Compound, Space group, Case, Theory, Remark, Result, experimental value
beta-Al2TiO5, Cmcm, "+2.4% uniaxial strain along [010], other dimensions held", HSE06 hybrid DFT, -, calculated smallest direct gap 4.957 eV, -
Ga2SrO4, "P2_1, #4", on the lattice of SrAl2O4, DSH, -, calculated smallest direct gap 6.832 eV, -
AlN, R3m, -, DD-RSH-CAM, "doubtful: the k-mesh, or the interpolation on it, may be too coarse", calculated smallest direct gap 6.527 eV, "AlN (F-43m): smallest direct gap = 5.93 eV (film, spectroscopic ellipsometry)"
ordered Hg0.5Zn0.5Se, "R3m, #160", -, LAK, -, calculated smallest direct gap 0.360 eV, -
ordered BaS0.5Te0.5, "R3m, #160", -, MS0, -, calculated smallest direct gap 2.435 eV, -
ordered cubic perovskite NbInPb2O6, -, -, DFT-LDA, -, calculated smallest direct gap 2.531 eV, -
ordered Mg0.75Zn0.25O, "P3m1, #156", "+1.5% biaxial strain in the (0001) plane, other dimensions held", HSE06 hybrid DFT, -, calculated smallest direct gap 3.771 eV, -
Sn2RbCsO3, "R-3m, #166", -, HSE06 hybrid DFT, -, calculated smallest direct gap 1.795 eV, -
RhZnScO4, "Imma, #74", +1.5% biaxial strain in the (100) plane, HSE06 hybrid DFT, -, calculated smallest direct gap 2.569 eV, -
K4H2ClBr, "P2/m, #10", +1.5% biaxial strain in the (001) plane, DD-RSH-CAM, -, calculated smallest direct gap 6.692 eV, -
In2ZnSe4, "P-42m, #111", +2% biaxial strain in the (001) plane, DFT-LDA, -, calculated smallest direct gap 0.808 eV, "unstrained In2ZnSe4 (alloy, I-42m): smallest direct gap = 1.82 eV"
Pb2Lu2O7, "Fd-3m, #227", on the lattice of Lu2Sn2O7, DD-RSH-CAM, -, calculated smallest direct gap 3.569 eV, -
MgZn2O3, I-4m2, +2% biaxial strain in the (001) plane, SCAN, -, calculated smallest direct gap 1.862 eV, "MgZn2O3 (alloy, P63mc): band gap = 3.99 eV (film, optical transmission)"
ordered AgBr0.2I0.8, "I4/mmm, #139", -, HSE06 hybrid DFT, -, calculated smallest direct gap 3.212 eV, -
CuAg3Cl4, "I-42m, #121", +1.2% biaxial strain in the (100) plane, DD-r2SCANH, -, calculated smallest direct gap 3.103 eV, -
ZnAg2Br4, "I-4, #82", -, HSE06 hybrid DFT, -, calculated smallest direct gap 3.356 eV; hole mass (harmonic mean over directions) 1.483 m_e; shear modulus (Hill average) 5.41 GPa; Young's modulus (Hill average) 14.07 GPa; elastic constant C11 18.37 GPa; elastic constant C12 12.69 GPa, -
t-ZrO2, -, +1% biaxial strain in the (100) plane, DD-r2SCANH, -, calculated smallest direct gap 6.278 eV, "ZrO2 (tetragonal, P42/nmc): smallest direct gap = 5.87 eV (film, nanostructure, 5 nm layers in Al2O3 nanolaminate, Al2O3 absorption subtracted, optical transmission and reflection)"
weberite-type La3TaO7, Cmcm, -2% uniaxial strain along [010], rev-vdW-DF2, -, calculated smallest direct gap 3.609 eV, "unstrained La3TaO7 (orthorhombic weberite, Cmcm): band gap = 4.6 eV"
InCsS2, "C2/c, #15", -, r2SCAN meta-GGA, -, calculated smallest direct gap 3.011 eV, -
HfZrN2O, I4mm, -, r2SCAN meta-GGA, -, calculated smallest direct gap 2.526 eV, -
MgCN2, "P6_3/mmc, #194", -, B1WC, -, calculated smallest direct gap 5.309 eV, -
Y2O2Te, "I4/mmm, #139", "+1.6% uniaxial strain along [100], other dimensions held", HSE06 hybrid DFT, -, "calculated smallest direct gap 2.889 eV; energy relative to the unstrained cell 2.810 meV/atom; uniaxial stress, positive in tension 3.067 GPa", -
PdSr2Se, "R-3m, #166", on the lattice of Ba2PdSe, GGA-PBEsol, -, calculated smallest direct gap 0.713 eV, -
Zn2Mg2BeTe5, "R3m, #160", +1.2% uniaxial strain along [1-100], DSH, -, calculated smallest direct gap 3.100 eV, -